beta-gallium(II) sulfide / optB88-vdW / orientation-averaged shear modulus G: 21.1 GPa / Young's modulus (isotropic average): 52.4 GPa / ν_iso: 0.243 / elastic stiffness constant C11: 107 GPa / elastic stiffness constant C12: 27.9 GPa / elastic stiffness constant C13: 10.4 GPa; vs measured: C11 155 GPa (β, neutron scattering), C12 33.2 GPa (β, single crystal, Brillouin scattering), C13 15 GPa (295 K, ultrasound)
ZrAu2 (space group No. 139) / PBE0 / spin moment at the Zr site: 0.22 Bohr magnetons
SbSeI (antimony selenoiodide) (space group No. 62) / r2SCANh / calculated smallest direct band-gap energy E_g,dir: 2.20 eV
BaTiSi3O9 (space group P-6c2) / DFT (PBE) / elastic stiffness constant C33: 204 GPa / elastic stiffness constant C44: 54.2 GPa / elastic stiffness constant C66: 57.4 GPa
TiBr4 (space group Pa-3) / r2SCAN meta-GGA / atomic volume: 37.9 Å3/atom; vs measured: volume 35.67 Å³/atom (diffraction)
EuF3 (space group Pnma) / DFT (PBEsol) / atomic volume: 12.6 Å3/atom; vs measured: volume 12.74 Å³/atom (diffraction)
Ba3Cr2O8 (barium chromate(V)) (space group No. 166) / DFT (PBE) / atomic volume: 16.1 Å3/atom; vs measured: volume 15.74 Å³/atom (diffraction)
Cr2(SO4)3 (chromium(III) sulfate) (space group No. 148) / MS2 (remark: in its own antiferromagnetic order) / total magnetic moment per atom: 0.00 μ_B/atom
C15 ZrMo2 (space group Fd-3m) / RPBE / formation enthalpy: -0.14 eV per atom; vs measured: formation enthalpy -17.4 kJ/mol (powder, high-temperature direct synthesis calorimetry)
K3Mo10O30 (space group No. 12) / rVV10 / formation enthalpy: -2.18 eV per atom
Mg3(BO3)2 (space group Pnnm) / DFT (PBEsol) (remark: of the electrons alone, at long wavelengths) / RI: 1.71 / birefringence Δn: 0.0211; vs measured: refractive index 1.6748 (kotoite, orthorhombic, at 589 nm, greatest principal value)
Cs2HfF6 (cesium hexafluorohafnate) (space group No. 164) / vdW-DF-cx / formation enthalpy: -3.54 eV per atom